PdAlF₇ (P2₁/c, No. 14); r2SCAN+rVV10; calculated bandgap: 0.91 eV
CuAl₇Ta₁₆O₄₈ (Cmmm, No. 65); HSE; calculated bandgap: 0.96 eV
YAlBr₆ (C2/c, No. 15); HSE; calculated bandgap: 4.49 eV
CeBiHf₆Si₈O₃₂ (I-42m, No. 121); r²SCAN; calculated bandgap: 0.33 eV
GeSi₂O₆ (C2/c, No. 15); DD-r2SCANH with spin-orbit coupling; calculated bandgap: 9.30 eV
Cs₂MnAl(CN)₆ (Fm-3m, No. 225); an optimally tuned hybrid with spin-orbit coupling; calculated bandgap: 4.70 eV
Y₅Ge₄Se₁₄ (C2/m, No. 12); r2SCAN+rVV10; calculated bandgap: 0.00 eV
marcasite-type OsAs₂; r2SCANh; calculated bandgap: 1.28 eV; vs measured: band gap = 0.9 eV (C18)
Ta₂Pt (P4/nmm, No. 129); r²SCAN; calculated bandgap: 0.00 eV
BeAl2O4 (P-3m1); HSE; calculated bandgap: 8.36 eV; vs measured: BeAl2O4 (Pnma): band gap = 9.0 eV (single crystal, 300 K, estimate from VUV reflection and luminescence excitation spectra)
Li₁₆Zn₈Al₁₆Se₃₇S₂ (P1, No. 1); HSE; calculated bandgap: 3.15 eV
DyNbO4 (I41/a); HSE (remark: 4f levels left out); calculated bandgap: 5.45 eV; vs measured: DyNbO4 (monoclinic fergusonite, C2/c): band gap = 4.9 eV (powder, 300 K, diffuse reflectance)
Sr₂Al₂C₂O (R-3m, No. 166); HSE; calculated bandgap: 1.43 eV
SrLa₂Ge₂Si (Cmcm, No. 63); HSE; calculated bandgap: 0.00 eV
Dy₂ZnGa₂O₇ (Pnnm, No. 58); HSE (remark: 4f levels left out); calculated bandgap: 4.16 eV
Cs₂NiTe₂ (Cmmm, No. 65); HSE; calculated bandgap: 1.54 eV